| Compound | Space group | Case | Theory | Remark | Result | measured |
|---|---|---|---|---|---|---|
| C5Si | P3m1 | - | Tersoff (force field) | doubtful: it relaxed to a cell whose proportions differ from the given one's by over 8% | average volume per atom 8.4 Å³ per atom | - |
| Ti₃NbSi₄ | Pmmm | - | PET-OMat-S (machine-learned potential) | without LO-TO splitting | top zone-centre optical mode 381 cm⁻¹ | - |
| NiFeB₂ | Amm2 | - | AM05 | - | magnetic moment per atom 0.20 μB/atom | - |
| Fe₂LaSrO₆ | P4/mmm | ε_[001] = +2%, uniaxial | optB88-vdW | - | electronic DOS in a window of about ±0.2 eV centered on the Fermi energy 0.305 states/eV per atom; degree of spin polarisation around EF -47.09 %; largest local magnetic moment (spin contribution) 2.704 Bohr magnetons | - |
| Co₂Ta | Fd3̄m | - | PBEsol | - | electronic DOS in a window of about ±0.2 eV centered on the Fermi energy 1.566 states/eV per atom | - |
| hexagonal WO3 | P6/mmm | - | LDA | - | calculated smallest direct gap 1.286 eV | WO3 (P21/c): smallest direct gap = 3.5 eV (direct optical gap, photoelectrochemical) |
| NiBNP | P6̄m2 | (0001) biaxial strain, ε = +2.4% | LDA | - | electronic DOS in a window of about ±0.2 eV centered on the Fermi energy 0.574 states/eV per atom; energy relative to the unstrained structure 26.14 meV/atom; mean in-plane stress σ∥ (positive = tensile) 13.30 GPa | - |
| Ni₃Pd₂PtFe₂ | Pmm2 | - | LDA | - | electronic DOS in a window of about ±0.2 eV centered on the Fermi energy 0.862 states/eV per atom; degree of spin polarisation around EF -60.72 %; largest local magnetic moment (spin contribution) 2.991 Bohr magnetons | - |
| NiZr₆Te₂ | P6̄2m | +3.6% biaxial (0001) strain at constant perpendicular cell length | RPBE | - | electronic DOS in a window of about ±0.2 eV centered on the Fermi energy 0.739 states/eV per atom; energy relative to the unstrained structure 41.31 meV/atom; mean in-plane stress σ∥ (positive = tensile) 7.660 GPa | - |
| PdCo | R3̄m | ε = +2% along [0001], all other strain components zero | PBEsol | - | mean NN distance 2.637 Å; minimum first-shell coordination distance d_min of Pd 2.637 Å; first-shell Pd bond distance (max.) 2.639 Å | - |
| ScYN₂ | P4/mmm | - | PBEsol | doubtful | elastic modulus C44 139.3 GPa; polycrystalline Poisson's ratio ν (Hill average) 0.200; longitudinal wave velocity of the polycrystalline aggregate 8.426 km/s; aggregate shear-wave velocity VS 5.159 km/s; ΘD (elastic) 724.0 K | - |
| MgNaBO₃ | C2/c | ε_[100] = -1%, uniaxial | PBEsol | - | me* 0.46 m_0 | - |
| rock-salt indium monotelluride | - | at a pressure of 3 GPa | PBE+D3 | without LO-TO splitting | top zone-centre optical mode 97 cm⁻¹ | - |
| WMoO6 | P21/m | +3% uniaxial strain along [001] | MACE-MPA-0 (machine-learned potential) | - | average volume per atom 14.8 Å³ per atom | - |
| sigma-AlTa₂ | - | at a pressure of 7.5 GPa | PBEsol | - | electronic DOS in a window of about ±0.4 eV centered on the Fermi energy 0.602 states/eV per atom | - |
| SnTiBa₂O₆ | P4/mmm | - | PBE | without LO-TO splitting | top zone-centre optical mode 685 cm⁻¹ | - |
| CaSrZr2O6 | Pmm2 | - | PBE | - | calculated smallest direct gap 3.653 eV | - |
| BiCs₃SbBr₉ | P3m1 | ε_[11̄00] = +1.2%, uniaxial | PBE | - | average volume per atom 41.8 Å³ per atom | - |
| Al₂RhCo | P4/mmm | - | optB86b-vdW | doubtful: it includes the strain energy of another functional's geometry | formation energy from the elements -0.83 eV/atom | - |
| Ag₂Li | P3̄m1 | - | PET-OMat-S (machine-learned potential) | - | lowest zone-center optical phonon frequency (negative if imaginary) 52.58 cm⁻¹ | - |
| SnZn₂SiO₆ | R3 | (0001) biaxial strain, ε = +2.4% | PBEsol | - | calculated electronic band gap 1.93 eV | - |
| Mo₂S₂SeTe | P3m1 | (0001) biaxial strain, ε = +2.4% | LDA | - | average volume per atom 19.9 Å³ per atom | - |
| ScAl2GaO6 | R3 | - | PBEsol | - | average volume per atom 9.6 Å³ per atom | - |
| molybdenum trioxide | - | 2D sheet, in-plane strain: +1%, biaxial | PBEsol | - | E_vac − E_CBM 6.72 eV | - |
| SiSeH2 | P4/mmm | - | SCAN | - | average volume per atom 13.4 Å³ per atom | - |
| gamma-HMnO₂ | P2₁/c | applied [100]–[010] shear of +2.25% | PBEsol | - | orientationally averaged effective hole mass (harmonic average) 1.710 m_0; largest local magnetic moment (spin contribution) 3.467 Bohr magnetons; energy relative to the unstrained structure 0.878 meV/atom; tangential stress 1.526 GPa | - |
| copper(II) fluoride | Pbca | - | r2SCAN+rVV10 | not the ground state | average volume per atom 10.6 Å³ per atom | CuF2 (P21/c): volume = 11.57 Å³/atom (diffraction) |
| 1T-platinum ditelluride | - | -1.5% biaxial (101̄0) strain at constant perpendicular cell length | PBEsol | without LO-TO splitting | top zone-centre optical mode 181 cm⁻¹ | - |
| PdLi₂Se₂ | Immm | - | r2SCAN | - | me* 0.32 m_0 | - |
| Hg₆S₃Te₂Se | P31m | - | PBEsol | doubtful: it includes the strain energy of another functional's geometry | formation energy from the elements -0.12 eV/atom | - |
| SbGaN₂ | R3m | - | HSEsol | - | calculated smallest direct gap 0.935 eV | - |
| rutile titanium dioxide | - | applied [100]–[001] shear of +3% | GFN1-xTB (tight binding) | - | energy relative to the unstrained structure 2.660 meV/atom; tangential stress 3.059 GPa | - |